Computed values

compound; space group; method; average volume per atom [Å³ per atom]; experimental value
K2BaSnTe4; I-42m; r²SCAN+rVV10; 36.9; -
cesium rhodium phosphide (CsRh2P2); I4/mmm, No. 139; r²SCAN; 22.3; -
K3BP2; C2/c; r²SCAN+rVV10; 28.3; volume = 29.20 Å³/atom (diffraction)
Ba3Fe3Ge2NbO14; P321, No. 150; r²SCAN+U; 15.0; -